monoclinic SbTaCl₈ [No. 10]
functional: DFT-LDA
remark: doubtful: it includes the strain energy of another functional's geometry
enthalpy of formation: -1.30 eV atom⁻¹

tetragonal cadmium(II) oxide (CdO) [No. 129]
functional: DFT-LDA
mean atomic volume: 12.4 Å^3/atom
experimental value: CdO (Fm-3m): volume 12.94 Å³/atom (diffraction)